C16H22Fe3N2O20P4 (P-1): calculated and measured properties

Volume. Measurements give 10.16 Å³/atom (295 K, diffraction). Calculations give 9.72 Å³/atom with r2SCAN+rVV10.